CaYB₄ (P6/mmm)
functional: DFT-PBEsol
electron-phonon resistivity at 300 K: 27 uOhm cm

Co₂Sn₃ (P3̄m1)
functional: DFT-PBEsol
density of electronic states g(E) within roughly 0.2 eV on either side of the Fermi level: 0.514 states/eV per atom
Hill shear modulus: 43.01 GPa
Young's modulus (Voigt–Reuss–Hill average): 115.4 GPa
c11: 163.9 GPa
c12: 94.86 GPa
c13: 94.32 GPa

Ag₃VTe₄ (P4̄3m)
functional: DFT-PBEsol
remark: without LO-TO splitting
highest-frequency Γ mode without LO–TO splitting: 256 cm⁻¹

ZrRhAg₂ (I4/mmm)
functional: DFT (r2SCAN)
wavenumber of the lowest-lying optical phonon at the Brillouin zone centre (negative if imaginary): 110.9 cm⁻¹
phonon contribution to the basal-plane electrical resistivity at 300 K: 10.60 uOhm cm
phonon-induced electrical resistivity in the c direction at 300 K: 29.11 uOhm cm
λ: 0.231
300 K electron mean free path: 15.97 nm

LuTaN2O (Pmc21)
functional: hybrid DFT (HSE06)
calculated band gap Eg: 2.5 eV

HfPdAgSn (F4̄3m)
functional: MS-PBEl
volume per atom: 18 Å³ per atom

NbSnPtS₆ (P3m1)
functional: r²SCAN+D3(BJ)
density of electronic states g(E) within roughly 0.2 eV on either side of the Fermi level: 0.257 states/eV per atom

HfTaCu (I4mm)
functional: PET-MAD-S 1.6 (machine-learned potential)
c44: 72.85 GPa
Poisson's ratio (Hill): 0.393
polycrystalline longitudinal elastic wave velocity vl: 3.716 km/s
polycrystalline shear wave velocity: 1.563 km/s
elastic Debye temperature θD: 203.4 K

RbLuSe₂ (R3̄m)
functional: PET-OMAD-S (machine-learned potential)
Hill shear modulus: 25.04 GPa
Young's modulus (Voigt–Reuss–Hill average): 61.40 GPa
c11: 66.26 GPa
c12: 18.89 GPa
c13: 22.12 GPa
c33: 79.14 GPa

RhPt₂Ge₂ (P3̄m1)
functional: hybrid DFT (HSE06)
density of electronic states g(E) within roughly 0.2 eV on either side of the Fermi level: 0.431 states/eV per atom

Hg2SnSiAs4 (I-4)
functional: DFT (r2SCAN)
remark: doubtful
lattice thermal conductivity parallel to c (300 K): 0.864 W/m·K

CaRuGa₂ (P4/mmm)
functional: HSE12+SOC
wavenumber of the lowest-lying optical phonon at the Brillouin zone centre (negative if imaginary): 145.2 cm⁻¹

CsRb₂NbSe₃Te (Cm), +2% uniaxial deformation along [010]
functional: MS0
strain-induced change in total energy: 0.616 meV/atom
σ (uniaxial, tension positive): 0.266 GPa

Fe₃Se₄ (triiron tetraselenide) (Fd3̄m)
functional: DFT-PBEsol
remark: not the ground state
volume per atom: 17 Å³ per atom
lab value: Fe3Se4 (C2/m): volume = 17.70 Å³/atom (diffraction)

Ti5AlMo3Ni3 (Cmm2)
functional: SG4
remark: doubtful: the cell and its end members may not have kept one structure
ΔH_mix relative to Ti₂MoNi (P4/mmm) and Al₂MoNi (P4/mmm): 0.241 meV/atom

Te₂SeSO₈ (Cm)
functional: hybrid DFT (HSE06)
volume per atom: 16 Å³ per atom

TiSiC₂ (P6₃mc)
functional: DFT-PBEsol
E_f: -0.1 eV/atom

TiPt₅ (Cmmm)
functional: DFT-PBEsol
density of electronic states g(E) within roughly 0.2 eV on either side of the Fermi level: 0.811 states/eV per atom

NbCo₂Cu (P4/mmm)
functional: SevenNet-0 (machine-learned potential)
remark: doubtful: it relaxed to a cell whose proportions differ from the given one's by over 8%
volume per atom: 12 Å³ per atom

MgPb₂SSe₂ (P3̄m1)
functional: DFT-PBEsol
c13: 45.41 GPa
c33: 92.03 GPa
c44: 41.77 GPa
Poisson's ratio (Hill): 0.283
polycrystalline longitudinal elastic wave velocity vl: 3.774 km/s
polycrystalline shear wave velocity: 2.075 km/s

Sc₂InAlN₄ (Cmmm)
functional: TM
harmonic mean of the directional hole effective masses: 0.300 m_0

AuCu4 (I4/m)
functional: SCAN+rVV10
density of electronic states g(E) within roughly 0.2 eV on either side of the Fermi level: 0.285 states/eV per atom

Sc₂Cu₂S₂TeSe (Cm)
functional: hybrid DFT (HSE06)
volume per atom: 21 Å³ per atom

TeS (P1), -3% (001) biaxial strain, out-of-plane dimension fixed
functional: DFT (r2SCAN)
remark: doubtful: it relaxed to a cell whose proportions differ from the given one's by over 8%; without LO-TO splitting
highest-frequency Γ mode without LO–TO splitting: 429 cm⁻¹

W₂SnMoS₈ (P3m1)
functional: hybrid DFT (HSE06)
calculated minimum vertical band gap: 1.529 eV

Zr₂PdAl₃ (R3̄m)
functional: hybrid DFT (HSE06)
wavenumber of the lowest-lying optical phonon at the Brillouin zone centre (negative if imaginary): 118.3 cm⁻¹

ordered Sn₀.₂₅Si₀.₇₅ (P6̄m2), +0.5% uniaxial deformation along [0001]
functional: mBEEF
volume per atom: 23 Å³ per atom

FrBiF₆ (R3̄)
functional: SOGGA
c33: 26.14 GPa
c44: 2.87 GPa
Poisson's ratio (Hill): 0.279
polycrystalline longitudinal elastic wave velocity vl: 1.807 km/s
polycrystalline shear wave velocity: 1.001 km/s
elastic Debye temperature θD: 122.8 K

Zr₂VAl₃ (R3̄m), -2.4% uniaxial deformation along [0001]
functional: DFT-PBEsol
wavenumber of the lowest-lying optical phonon at the Brillouin zone centre (negative if imaginary): 132.1 cm⁻¹

BaTiNb₂O₈ (P3̄m1), +3% uniaxial deformation along [112̄0]
functional: hybrid DFT (HSE06)
calculated band gap Eg: 4.5 eV

CsNaOsO₄ (I4̄), -1.5% isotropic strain within the (100) plane
functional: DFT (r2SCAN)
calculated band gap Eg: 1.4 eV

AgCuIn2Te4 (I-42m), +2% biaxial strain in the (001) plane
functional: DFT (r2SCAN)
strain along the (001) plane normal: -2.604 %